Calculated properties

When a neutral O vacancy (V(O)) (site 4 of 4) in KH3Cu2S2O10 (C2/m, No. 12) (36-atom cell) is calculated with r2SCAN meta-GGA, the average displacement of first-nearest-neighbor atoms away from the defect site is -0.317 angstrom and the largest atomic shift in the host crystal is 0.723 angstrom.

We ran r2SCAN meta-GGA on Ti6C3O2 (C2/m, No. 12) and found that its volume per atom is 10.8 A^3/atom.

We ran DFT (PBEsol) on a (001) film of Ba4PbAt4 (about 11 Å thick (on the ordered crystal's own axes), with I for the outermost At) and found that its CBM depth below vacuum is 2.83 eV.

When the (110) face of CaPtAs (Pmc2_1, No. 26) (7.8 Å film) is calculated with DFT-LDA, the ionization potential (IP) is 3.80 eV.

When the (001) face of Na4UO5 (I4/m, No. 87) (4.6 Å film) is calculated with SevenNet-0 (machine-learned potential), the surface energy per unit area is 0.37 J/m2.

We ran r2SCAN meta-GGA on Sc7Si2Te2 (Imm2, No. 44) and found that its a is 3.995 angstrom, its b is 13.82 angstrom and its c lattice constant is 8.820 angstrom.

When the (010) surface of Cs2PdSb2 (Cmcm) (7.5 Å film) is calculated with HLE17, the ionization potential (IP) is 2.88 eV.

When a Pb-for-Sn substitution (Pb(Sn)) (site 2 of 2) in CuSn2Sb3 (Cc, No. 9) (1 in 12) is calculated with DFT (PBEsol), the N(E) within ~0.4 eV of E_F is 0.196 states/eV per atom.

We ran MACE-MPA-0 (machine-learned potential) on the (010) face of MgPb3S3Se (Cm, No. 8) (4.1 Å film) and found that its surface energy per unit area is 0.16 J/m2.

When a neutral Pt vacancy (V(Pt)) (site 1 of 5) in Pt5Ni3Si8 (Pm, No. 6) (32-atom cell, from the pure elements) is calculated with DFT (PBEsol), the formation energy is 2.03 eV.

When Sn6SSeTe4 (P-3m1, No. 164) is calculated with optB88-vdW, the theoretical electronic gap between occupied and empty levels is 0.031 eV.

We ran HSE06+D3 on SnSe2 (stannic selenide) (R-3m, No. 166) and found that its volume per atom is 27.2 A^3/atom. Experiment gives SnSe2 (P-3m1) a volume of 25.64 Å³/atom (diffraction).

We ran DFT-LDA on Ge substituting for P (site 1 of 2) in MgSb2P2O10 (P1) (1 in 6) (remark: doubtful: it includes the strain energy of another functional's geometry) and found that its substitutional energy is 2.70 eV.

When F substituting for O (3-fold site) in MgRh2BiO6 (R3) (1 in 24) is calculated with mBEEF (remark: doubtful: it includes the strain energy of another functional's geometry), the substitutional energy is -0.85 eV.

We ran PBE0@PBE on SrMg2N2 (P4mm) and found that its theoretical max. energy gap near E_F is 2.818 eV and its theoretical electronic gap between occupied and empty levels is 2.818 eV.

We ran r2SCAN meta-GGA on Bi substituting for Mg in Mg2C3 (Pnnm) (1 in 16) and found that its theoretical max. energy gap near E_F is 1.018 eV and its theoretical electronic gap between occupied and empty levels is 0.000 eV.